First-principles data

Calculations on KCsPH [P3m1, no. 156] with r2SCANh yield a calculated band gap of 1.7 eV.
With r2SCAN+SOC, we obtain for ZrKSe2F [P21/m, no. 11] (remark: doubtful: it includes the strain energy of another functional's geometry) a formation energy of -2.3 eV per atom.
With vdW-DF-cx, we obtain for Y4CTe2 [C2/m, no. 12] (remark: doubtful: it includes the strain energy of another functional's geometry) a formation energy of -1.0 eV per atom.
With DFT-HSE06, we obtain for a sheet of GaCrSe3 [P21/m, no. 11] (thickness 1 layer) a net magnetic moment of 0.6 μB per atom.
Calculations on In2CuAgTeS3 [Cm, no. 8] with DFT-HSE06 yield a calculated band gap of 0.8 eV.
With DFT-HSE06, we obtain for a He_i (q = 0) center in stillwellite-type SrBPO5 (pure-element reservoirs, 24-atom supercell) a formation energy of 1.0 eV.
Calculations on a V_O (q = 0) center (site 3 of 3) in Sc5CO5 [C2/m, no. 12] (33-atom host supercell) with DFT-r2SCAN yield a density of states within about 0.4 eV of the Fermi level of 0.201 states/eV per atom.
Calculations on a sheet of In3SeF7 [P3m1, no. 156] (thickness 1 layer) with r2SCAN+D3(BJ) yield a cleavage energy of 0.1 J/m².
With DFT-r2SCAN, we obtain for Al3Au3SeS5 [Cm, no. 8] (remark: doubtful) a mean electron effective mass of 0.32 electron masses.
Calculations on a sheet of PdF4 [Cmce] (2 layers) with HSE06+D3(BJ) yield an ionization potential of 10.7 eV.
Experiment gives LaSe (Fm-3m) a volume of 27.82 Å³/atom (diffraction). Calculations on rock-salt LaSe with PET-OMat-S (machine-learned potential) yield a volume of 28 Å³ per atom.
With DFT-HSE06, we obtain for an AuLaAs(11-20) slab [P3m1, no. 156] (11.0 Å thick) a density of states within about 0.2 eV of the Fermi level of 0.186 states/eV per atom.
Calculations on a V_N (q = 0) center (next to 6 Ti) in Hf2Ti5C2N5 [P-1, no. 2] (pure-element reservoirs, 28-atom supercell) with DFT-r2SCAN yield a formation energy of 3.3 eV.
With PET-OMat-S (machine-learned potential), we obtain for the (11-20) surface of Ni2CuAl4 [R3m] (4.1 Å film) a surface energy of 1.4 J/m².
With DFT-r2SCAN, we obtain for an Ag3Au(110) slab [Cmcm, no. 63] (9.9 Å thick) a density of states within about 0.2 eV of the Fermi level of 0.230 states/eV per atom.
Experimentally, NbB (B_f, Cmcm) has a band gap of 0 eV (a metal, no gap). Calculations on NbB [I41/amd] with GAM yield a calculated band gap of 0.0 eV.